[HSE06+D3] COS [No. 160], at 3 GPa: lowest optical phonon at the zone centre (negative if imaginary) = 141.4 cm⁻¹
[PBEsol+DMFT] Hf2Ni6B [No. 225]: largest lasting moment of a d shell in the paramagnet = 0.050 μB, largest instantaneous moment of a d shell = 1.027 μB, mass enhancement of the quasiparticles = 1.171
[r2SCAN+D3(BJ)-ATM+SOC] C12H12N2Te2 [P-1], at 1 GPa: volume = 10.6 Å³/atom; vs lab value: C12H12N2Te2 (P-1) at ambient pressure: volume 11.63 Å³/atom (93 K, diffraction)
[GGA-PBEsol] Hg4ZnSeTe4 [No. 119]: energy of formation = -0.20 eV/atom
[PET-OMAD-S (machine-learned potential)] In5BAs6 [No. 6], +2% biaxial strain in the (001) plane, other dimensions held: energy relative to the unstrained cell = 8.107 meV/atom, mean in-plane stress, positive in tension = 2.464 GPa
[r²SCAN] K2PbTa2O7 [No. 139]: hole mass (harmonic mean over directions) = 1.083 m_e
[r²SCAN] Li4CrFe3O8 [No. 10], -0.8% biaxial strain in the (001) plane: longest distance from Li to its first shell of neighbours = 2.144 Å, strain normal to the (001) plane = 0.421 %
[r²SCAN] MoIr7 [No. 187], on the lattice of MoCo7: shear modulus (Hill average) = 388.2 GPa, Young's modulus (Hill average) = 1040 GPa, elastic constant C11 = 1746 GPa, elastic constant C12 = 773.8 GPa, elastic constant C13 = 722.7 GPa, elastic constant C33 = 1779 GPa
[optB88-vdW] WNi [No. 51]: lowest optical phonon at the zone centre (negative if imaginary) = 53.13 cm⁻¹
[GGA-PBEsol] ZrTi2GeO8 [No. 8]: mean electron mass = 1.09 m_e
[r²SCAN] Nb2Mo5W5 [No. 13], +1% biaxial strain in the (001) plane: volume = 16.3 Å³/atom
[rMS-RPBEl] WMoTe4 [No. 35] (remark: doubtful): mean electron mass = 0.59 m_e
[GGA-PBEsol] Ba2Sr4N3H3 [No. 12], +1% biaxial strain in the (010) plane: mean electron mass = 0.55 m_e
[DFT-LDA] TiCo2Sn [No. 123], +1% biaxial strain in the (001) plane: calculated band gap = 0.00 eV
[MACE-MPA-0 (machine-learned potential)] CrRu2Ir6 [No. 12]: bulk modulus = 371 GPa
[r²SCAN] K2Li2HfS4 [No. 12]: volume = 21.3 Å³/atom
[r2SCANh] hexagonal Rb2MnF6, spins alternating (0001) planes (remark: doubtful: it includes the strain energy of another functional's geometry): energy relative to the ferromagnetic start = 0.22 meV per Mn atom
[HSE] CrAsSiO [No. 59], spins 90° spiral: net moment = 0.00 μB/atom
[DFT-LDA] Au4Ga4Se7Te [No. 156] (remark: doubtful: it includes the strain energy of another functional's geometry): energy of formation = 0.05 eV/atom
[SevenNet-0 (machine-learned potential)] Sc3Au2Ga4 [No. 12]: volume = 18.4 Å³/atom
[TASK] Fe3B2 [No. 127], at 3 GPa: net moment = 1.45 μB/atom
[DFT-LDA] Fe2Pd3Ni3 [No. 47] (remark: without LO-TO splitting): top optical phonon = 263 cm-1
[GGA-PBEsol] BaInGaO4 [No. 74]: calculated band gap = 1.37 eV
[PET-MAD-S 1.6 (machine-learned potential)] RbMgCuTe2 [No. 119]: elastic constant C44 = 11.00 GPa, Poisson's ratio (Hill average) = 0.277, longitudinal speed of sound in a polycrystal = 2.970 km/s, transverse speed of sound in a polycrystal = 1.649 km/s, elastic Debye temperature = 176.3 K